Simulation summary

Cs(NH3)NH2 (Pnma) | r2SCAN shifted to the HSE06 gap | refractive index at long wavelengths: 1.63 | electronic permittivity: 2.65 | refractive index at 589 nm: 1.65 | birefringence at long wavelengths: 0.060 | birefringence at 589 nm: 0.077 | Abbe number: 33
Li5V2N5 (C2/m, #12) | r2SCAN shifted to the HSE06 gap | refractive index at long wavelengths: 2.62 | electronic permittivity: 6.86 | refractive index at 589 nm: 2.89 | birefringence at long wavelengths: 0.385 | birefringence at 589 nm: 0.517 | onset of direct absorption at 1 per μm: 2.73 eV
TlCuVCl5 (C2/c) | r2SCAN+U+rVV10 shifted to the HSE06 gap | refractive index at long wavelengths: 2.28 | electronic permittivity: 5.18 | refractive index at 589 nm: 2.20 | birefringence at long wavelengths: 0.361 | birefringence at 589 nm: 0.467 | onset of direct absorption at 1 per μm: 1.79 eV
LuTeAt (Pmmn, #59) | r2SCAN+rVV10 shifted to the HSE06 gap | refractive index at long wavelengths: 2.57 | electronic permittivity: 6.63 | refractive index at 589 nm: 2.85 | birefringence at long wavelengths: 0.175 | birefringence at 589 nm: 0.324 | onset of direct absorption at 1 per μm: 2.84 eV
barium zirconium borate (R-3, #148) | r2SCAN shifted to the HSE06 gap | refractive index at long wavelengths: 1.77 | electronic permittivity: 3.13 | refractive index at 589 nm: 1.79 | birefringence at long wavelengths: 0.081 | birefringence at 589 nm: 0.086 | Abbe number: 50
Tl2HBr3 (C2/c, #15) | r2SCAN+rVV10 shifted to the HSE06 gap | refractive index at long wavelengths: 2.18 | electronic permittivity: 4.74 | refractive index at 589 nm: 2.28 | birefringence at long wavelengths: 0.194 | birefringence at 589 nm: 0.219 | Abbe number: 15
CuAuAl2Te4 (I-4, #82) | r2SCAN+rVV10 shifted to the HSE06 gap | refractive index at long wavelengths: 2.96 | electronic permittivity: 8.74 | refractive index at 589 nm: 3.45 | birefringence at long wavelengths: 0.021 | birefringence at 589 nm: 0.035 | onset of direct absorption at 1 per μm: 1.89 eV
SrB2S4 (R-3, #148) | r2SCAN shifted to the HSE06 gap | refractive index at long wavelengths: 2.10 | electronic permittivity: 4.42 | refractive index at 589 nm: 2.19 | birefringence at long wavelengths: 0.376 | birefringence at 589 nm: 0.438 | Abbe number: 16
K5CuPoO2 (P4/mmm) | r2SCAN shifted to the HSE06 gap + SOC | refractive index at long wavelengths: 1.85 | electronic permittivity: 3.43 | refractive index at 589 nm: 1.96 | birefringence at long wavelengths: 0.060 | birefringence at 589 nm: 0.092 | onset of direct absorption at 1 per μm: 2.71 eV
NpPS4 (I41/acd, #142) | r2SCAN shifted to the HSE06 gap | refractive index at long wavelengths: 2.32 | electronic permittivity: 5.37 | refractive index at 589 nm: 2.42 | birefringence at long wavelengths: 0.047 | birefringence at 589 nm: 0.056 | Abbe number: 14
BaAuScTe2Se (Cmcm, #63) | r2SCAN+rVV10 shifted to the HSE06 gap | refractive index at long wavelengths: 3.06 | electronic permittivity: 9.35 | refractive index at 589 nm: 3.60 | birefringence at long wavelengths: 0.137 | birefringence at 589 nm: 0.302 | onset of direct absorption at 1 per μm: 1.42 eV
Sr2AmNbO6 (P21/c, #14) | r2SCAN shifted to the HSE06 gap | refractive index at long wavelengths: 2.07 | electronic permittivity: 4.29 | refractive index at 589 nm: 2.16 | birefringence at long wavelengths: 0.020 | birefringence at 589 nm: 0.029 | Abbe number: 11
C10H9ClO2 (P-1, #2) | r2SCAN+rVV10 shifted to the HSE06 gap | refractive index at long wavelengths: 1.85 | electronic permittivity: 3.44 | refractive index at 589 nm: 1.95 | birefringence at long wavelengths: 0.640 | birefringence at 589 nm: 0.817 | onset of direct absorption at 1 per μm: 3.56 eV
Rb2SrUS4 (P2/m, #10) | r2SCAN+rVV10 shifted to the HSE06 gap | refractive index at long wavelengths: 2.03 | electronic permittivity: 4.11 | refractive index at 589 nm: 2.10 | birefringence at long wavelengths: 0.130 | birefringence at 589 nm: 0.186 | onset of direct absorption at 1 per μm: 2.89 eV
chalcopyrite copper indium ditelluride | r2SCAN+rVV10 shifted to the HSE06 gap | refractive index at long wavelengths: 3.20 | electronic permittivity: 10.3 | refractive index at 589 nm: 4.07 | birefringence at long wavelengths: 0.084 | birefringence at 589 nm: 0.010 | onset of direct absorption at 1 per μm: 1.05 eV [lab value: refractive index = 3.05 (300 K, long-wavelength limit), electronic permittivity = 9.3]
SrV2F6 (P-31m, #162) | r2SCAN+U shifted to the HSE06 gap | refractive index at long wavelengths: 1.49 | electronic permittivity: 2.22 | refractive index at 589 nm: 1.50 | birefringence at long wavelengths: 0.017 | birefringence at 589 nm: 0.018 | Abbe number: 68
manganous fluoride (Pa-3, #205) | r2SCAN+U shifted to the HSE06 gap | refractive index at long wavelengths: 1.54 | electronic permittivity: 2.36 | refractive index at 589 nm: 1.55 | Abbe number: 68 | onset of direct absorption at 1 per μm: 5.87 eV | theoretical onset above band gap: 1.20 eV [lab value: MnF2 (P42/mnm): refractive index = 1.4 (single crystal, at 6000 nm); MnF2 (rutile, P42/mnm): electronic permittivity = 2.25 (single crystal, along c, infrared reflectivity)]
K2LiFeH6 (P-3m1, #164) | r2SCAN shifted to the HSE06 gap | refractive index at long wavelengths: 1.65 | electronic permittivity: 2.73 | refractive index at 589 nm: 1.68 | birefringence at long wavelengths: 0.055 | birefringence at 589 nm: 0.064 | Abbe number: 33
Na2Ca2NpO6 (C2/m) | r2SCAN shifted to the HSE06 gap | refractive index at long wavelengths: 1.80 | electronic permittivity: 3.25 | refractive index at 589 nm: 1.83 | birefringence at long wavelengths: 0.122 | birefringence at 589 nm: 0.132 | Abbe number: 35
CaSnI4 (P2/m) | r2SCAN+rVV10 shifted to the HSE06 gap | refractive index at long wavelengths: 2.28 | electronic permittivity: 5.22 | refractive index at 589 nm: 2.45 | birefringence at long wavelengths: 0.068 | birefringence at 589 nm: 0.091 | Abbe number: 10
KAlSnS4 (I-4, #82) | r2SCAN+rVV10 shifted to the HSE06 gap | refractive index at long wavelengths: 2.10 | electronic permittivity: 4.43 | refractive index at 589 nm: 2.20 | birefringence at long wavelengths: 0.104 | birefringence at 589 nm: 0.115 | Abbe number: 16
BiGaTe (Cm, #8) | r2SCAN+rVV10 shifted to the HSE06 gap | refractive index at long wavelengths: 4.23 | electronic permittivity: 17.9 | refractive index at 589 nm: 4.41 | birefringence at long wavelengths: 0.529 | birefringence at 589 nm: 1.358 | onset of direct absorption at 1 per μm: 0.90 eV
C30H30O6S2 (C2, #5) | r2SCAN+rVV10 shifted to the HSE06 gap | refractive index at long wavelengths: 1.77 | electronic permittivity: 3.14 | refractive index at 589 nm: 1.81 | birefringence at long wavelengths: 0.133 | birefringence at 589 nm: 0.145 | Abbe number: 24
HgIrF6 (R-3, #148) | r2SCAN shifted to the HSE06 gap | refractive index at long wavelengths: 1.80 | electronic permittivity: 3.26 | refractive index at 589 nm: 1.95 | birefringence at long wavelengths: 0.055 | birefringence at 589 nm: 0.198 | onset of direct absorption at 1 per μm: 2.09 eV